DFT results

RPBE predicts that BaSrTiSnO6 in Pmm2 (remark: doubtful: it includes the strain energy of another functional's geometry) has an enthalpy of formation of -2.39 eV per atom.

PBEsol gives tetragonal Si5C in I-4m2, no. 119 an enthalpy of formation of 0.23 eV per atom.

PBE+D3(BJ) predicts that rhombohedral magnesium zinc oxide MgZn3O4 in R3m, no. 160 (remark: doubtful: it includes the strain energy of another functional's geometry) has an enthalpy of formation of -1.71 eV per atom.

PET-OMat-S+D3(BJ) (machine-learned potential) predicts that monoclinic Mo2SSe3 in P2/m, no. 10 has an enthalpy of formation of -0.76 eV per atom.

PET-MAD-S 1.6 (machine-learned potential) predicts that orthorhombic tantalum titanium carbide Ta2TiC3 in Immm, no. 71 has an enthalpy of formation of -0.89 eV per atom.

PET-MAD-S 1.6 (machine-learned potential) predicts that a two-dimensional (2D) nanosheet of trigonal B2CTe in P3m1, no. 156 (1 layer thick) (remark: doubtful: it includes the strain energy of another functional's geometry) has an enthalpy of formation of 0.75 eV per atom.

RPBE gives HfTiN2 in P4/mmm (remark: doubtful: it includes the strain energy of another functional's geometry) an enthalpy of formation of -1.50 eV per atom.

LDA predicts that a sheet of CoSO in P3m1 (1 layer) (remark: doubtful: it includes the strain energy of another functional's geometry) has an enthalpy of formation of -0.61 eV per atom.

MS2 predicts that PbGeSSe in Pmn21 (remark: doubtful: it includes the strain energy of another functional's geometry) has an enthalpy of formation of -0.34 eV per atom.

MACE-MPA-0 (machine-learned potential) gives In4Al2B2Sb7As in Amm2 an enthalpy of formation of 0.08 eV per atom.

PBE predicts that Hf3TiC2N2 in R3m (remark: doubtful: it includes the strain energy of another functional's geometry) has an enthalpy of formation of -1.37 eV per atom.

PET-OMat-S (machine-learned potential) gives a two-dimensional (2D) nanosheet of VReSeS3 an enthalpy of formation of -0.72 eV per atom.

PBE gives cubic V-Co-Ni-Sn compound V2CoNi3Sn2 in Pn-3m, no. 224 an enthalpy of formation of -0.07 eV per atom.

MACE-MPA-0 (machine-learned potential) gives a sheet of ZrSnS4 in P2/m (1 layer) (remark: doubtful: it includes the strain energy of another functional's geometry) an enthalpy of formation of -0.89 eV per atom.

MACE-MPA-0 (machine-learned potential) gives rhombohedral Ca-Ag-Bi compound CaAg4Bi2 in R-3m, no. 166 an enthalpy of formation of -0.18 eV per atom.

rev-vdW-DF2 predicts that a two-dimensional (2D) nanosheet of monoclinic iron nickel selenide Fe2NiSe3 in P2_1/m, no. 11 (1 layer thick) has an enthalpy of formation of -0.19 eV per atom.

PBE predicts that orthorhombic indium gallium arsenide In2GaAs3 in Imm2, no. 44 has an enthalpy of formation of -0.27 eV per atom.

PBE gives δ-TiN (remark: doubtful: it includes the strain energy of another functional's geometry) an enthalpy of formation of -1.95 eV per atom. As measured, it has a formation enthalpy of -336 kJ/mol (NaCl type, 298 K).

PBE predicts that monoclinic yttrium scandium indium nitride Y2Sc3InN6 in Cm, no. 8 has an enthalpy of formation of -1.43 eV per atom.

optB86b-vdW gives trigonal gallium aluminum arsenide Ga2AlAs3 in P3m1, no. 156 (remark: doubtful: it includes the strain energy of another functional's geometry) an enthalpy of formation of -0.37 eV per atom.

PET-OMAD-S (machine-learned potential) predicts that NbPS in Immm has an enthalpy of formation of -0.95 eV per atom.

PBEsol gives Ag2CuSn in P21/m an enthalpy of formation of 0.00 eV per atom.

r²SCAN gives cubic Nb3Sn (remark: doubtful: it includes the strain energy of another functional's geometry) an enthalpy of formation of -0.23 eV per atom. As measured, NbSn0.3333 (alloy, Pm-3n) has a formation enthalpy of -21.59 kJ/mol (298 K, Knudsen effusion mass spectrometry at high temperature).

PBE gives hexagonal tungsten molybdenum nitride WMoN2 in P6_3/mmc, no. 194 (remark: doubtful: it includes the strain energy of another functional's geometry) an enthalpy of formation of -0.34 eV per atom.

r²SCAN+rVV10 predicts that a two-dimensional (2D) nanosheet of rhombohedral BiSbTe3 in R3m, no. 160 (1 layer thick) (remark: doubtful: it includes the strain energy of another functional's geometry) has an enthalpy of formation of -0.14 eV per atom.

SevenNet-0 (machine-learned potential) gives Sb3GaSe4Te2 in Cm (remark: doubtful: it includes the strain energy of another functional's geometry) an enthalpy of formation of -0.25 eV per atom.

PBEsol gives monoclinic rhenium tungsten molybdenum telluride ReW2MoTe8 in Pm, no. 6 (remark: doubtful: it includes the strain energy of another functional's geometry) an enthalpy of formation of -0.13 eV per atom.

LDA predicts that a two-dimensional (2D) nanosheet of monoclinic ZrPtS2Se2 in Pm, no. 6 (1 layer thick) (remark: doubtful: it includes the strain energy of another functional's geometry) has an enthalpy of formation of -0.86 eV per atom.

PBEsol gives hexagonal rhenium carbide Re2C in P6_3/mmc, no. 194 (remark: doubtful: it includes the strain energy of another functional's geometry) an enthalpy of formation of -0.13 eV per atom.

PBE gives hexagonal WSiC2 in P6_3mc, no. 186 an enthalpy of formation of 0.30 eV per atom.

PBEsol+D3(BJ) predicts that trigonal NaLi2Ga3S3Se3 in P31m, no. 157 (remark: doubtful: it includes the strain energy of another functional's geometry) has an enthalpy of formation of -0.87 eV per atom.

PET-OMat-S+D3(BJ) (machine-learned potential) predicts that rhombohedral cesium hafnium zirconium iodide Cs4HfZrI12 in R-3m, no. 166 has an enthalpy of formation of -1.58 eV per atom.